Q: What does PET-OMat-S (machine-learned potential) give for zinc monosulfide (ZnS) in P4₂/mnm, no. 136?
A: The volume is 21 Å³ per atom.
Experimentally, ZnS (4-layer polytype, P63mc) has a volume of 19.81 Å³/atom (diffraction).

Task: estimate the DFT-PBE result for Y3GaO6 in R3.
Answer: volume 13 Å³ per atom

Q: What does EAM (force field) give for Co₄FePd in Cm, no. 8?
A: The volume is 12 Å³ per atom.

Task: estimate the MEAM (force field) result for Ni₂Pt in Immm, no. 71.
Answer: volume 12 Å³ per atom

Q: What does DFT-PBEsol give for In₂O₈PV in Amm2, no. 38?
A: The volume is 13 Å³ per atom.

Q: What does MACE-MPA-0 (machine-learned potential) give for Pt2Mo-type MoNi₂ in Immm, no. 71?
A: The volume is 12 Å³ per atom.

Q: What does DFT-PBEsol give for Ga2PAs in P3m1?
A: The volume is 21 Å³ per atom.

Task: estimate the PET-OMat-S (machine-learned potential) result for ordered Sc₀.₇₅Ga₀.₂₅N in I4/mmm, no. 139.
Answer: volume 11 Å³ per atom

Q: What does DFT-PBEsol give for ordered CaSi₀.₂₅Ge₁.₇₅ in R3m, no. 160?
A: The volume is 23 Å³ per atom.

Q: What does DFT-PBE give for ZrTiS4 in Pc?
A: The volume is 19 Å³ per atom.

Task: estimate the PET-OMAD-S (machine-learned potential) result for PbSe₄Sn₃ in Pm3̄m, no. 221.
Answer: volume 27 Å³ per atom

Q: What does PBE+D3(BJ) give for Sb₂SeTe₂ in R3m, no. 160?
A: The volume is 30 Å³ per atom.
As measured, Sb2SeTe2 (R-3m) has a volume of 30.32 Å³/atom (302 K, diffraction).

Q: What does r2SCAN+D3(BJ) give for ordered Al₀.₂₅Ga₀.₇₅As₀.₅P₀.₅ in Cmm2, no. 35?
A: The volume is 21 Å³ per atom.

Task: estimate the DFT (r2SCAN) result for Mo₂Si₈TaZr in C222, no. 21.
Answer: volume 14 Å³ per atom

Task: estimate the rVV10 result for CdCl2-type cobaltous chloride.
Answer: volume 21 Å³ per atom
In the lab, CoCl2 (R-3m) shows a volume of 21.09 Å³/atom (diffraction).

Task: estimate the PET-OMat-S (machine-learned potential) result for AuGeLu in P6₃mc, no. 186.
Answer: volume 20 Å³ per atom
As measured, it has a volume of 19.68 Å³/atom (diffraction).

Q: What does SevenNet-0 (machine-learned potential) give for Al₂InN₃ in Cmc2₁, no. 36?
A: The volume is 12 Å³ per atom.

Q: What does PBE+D3(BJ) give for SnGeSe4 in C2/m?
A: The volume is 24 Å³ per atom.

Q: What does PET-OMAD-S (machine-learned potential) give for rock-salt SnSe in Fm-3m?
A: The volume is 26 Å³ per atom.
Measurements on SnSe (Fm-3m) find a volume of 27.27 Å³/atom (diffraction).

Task: estimate the DFT (r2SCAN) result for GeO₆PbTi₂ in I4mm, no. 107.
Answer: volume 13 Å³ per atom

Q: What does DFT (r2SCAN) give for Cu₂GaO₄Sc in P3̄m1, no. 164?
A: The volume is 12 Å³ per atom.

Task: estimate the DFT (r2SCAN) result for Al₂LaLu₅O₁₂ in Cm, no. 8.
Answer: volume 13 Å³ per atom

Task: estimate the DFT-PBEsol result for ordered Ta₀.₂₅Nb₀.₇₅N in Imm2, no. 44.
Answer: volume 11 Å³ per atom

Task: estimate the PET-MAD-S 1.6+D3(BJ) (machine-learned potential) result for ordered Al₀.₁₂₅In₀.₁₂₅Ga₀.₇₅P₀.₅As₀.₅ in P1, no. 1.
Answer: volume 22 Å³ per atom

Task: estimate the DFT-PBEsol result for AgBiBr₅Cs₂I in I4mm, no. 107.
Answer: volume 36 Å³ per atom

Q: What does PBE+D3(BJ) give for skippenite (Bi₂Se₂Te)?
A: The volume is 30 Å³ per atom.
As measured, Bi2Se2Te (R-3m) has a volume of 29.43 Å³/atom (diffraction).

Q: What does DFT-PBE give for ordered Hf₀.₅Zr₀.₅O₂ in P2₁, no. 4?
A: The volume is 12 Å³ per atom.

Task: estimate the EAM (force field) result for Ni₂Pd in P3̄m1, no. 164.
Answer: volume 12 Å³ per atom

Q: What does DFT-PBEsol give for WMo2 in Fmmm?
A: The volume is 15 Å³ per atom.

Task: estimate the DFT-PBE result for calcium difluoride (CaF₂) in P4₂/mnm, no. 136.
Answer: volume 16 Å³ per atom
In experiments on CaF2 (Fm-3m), the volume is 13.59 Å³/atom (298 K, diffraction).

Q: What does SevenNet-l3i5 (machine-learned potential) give for ilmenite-type LiNbO3 in R-3?
A: The volume is 12 Å³ per atom.
Experiment gives it a volume of 11.26 Å³/atom (diffraction).

Task: estimate the DFT-PBEsol result for titanium (Ti) in P6/mmm, no. 191.
Answer: volume 16 Å³ per atom
Experimentally, Ti (P63/mmc) has a volume of 17.66 Å³/atom (diffraction).